Compound, Space group, System, measured, Functional, Result
cristobalite-type BPO4, I-4, at 4 GPa, -, HSE06, calculated minimum direct band gap 10.15 eV
HgCN2, R-3m, using the CdCN2 cell parameters, -, vdW-DF2, calculated minimum direct band gap 0.890 eV
PdP2, C2/c, -2.4% axial strain in the [001] direction, -, GW (G₀W₀@r2SCAN), calculated minimum direct band gap 1.089 eV
TaScCa2O6, P4/mmm, -, -, TASK, calculated minimum direct band gap 3.883 eV
ordered In0.75Ga0.25Se0.5S0.5, R3m, 1.5 GPa, -, vdW-DF-cx, calculated minimum direct band gap 0.592 eV
PdRb2OSe, Imm2, +1.8% [010]/[001] shear strain, -, HSE06, calculated minimum direct band gap 2.798 eV; strain energy 0.141 meV/atom; shear stress τ 0.104 GPa
SiBr2Cl, C2/m, at 1 GPa, -, LDA, calculated minimum direct band gap 4.045 eV
NaLiCdO2, P3m1, +3% biaxial strain in the (11-20) plane, -, HSE06, calculated minimum direct band gap 2.291 eV
Cu2TlAlOSe3, P1, -, -, HSE06, calculated minimum direct band gap 0.632 eV
BiNbLi2O6, R-3, -, -, r2SCANh, calculated minimum direct band gap 3.088 eV
InAsS3, C2/m, using the InSbS3 cell parameters, -, sX-LDA, calculated minimum direct band gap 1.398 eV
cubic BaZrO3, Pm-3m, -2% uniaxial strain along [001], "unstrained BaZrO3 (cubic perovskite, Pm-3m): smallest direct gap 4.86 eV (UV-visible transmittance)", r2SCAN, calculated minimum direct band gap 3.868 eV